When ordered GeS0.25Se0.75 [Pmm2, #25] is calculated with B3PW91, the calculated band gap is 1.40 eV. Experiment gives GeS0.25Se0.75 (alloy, Pnma) a band gap of 1.27 eV (nanostructure, diffuse reflectance).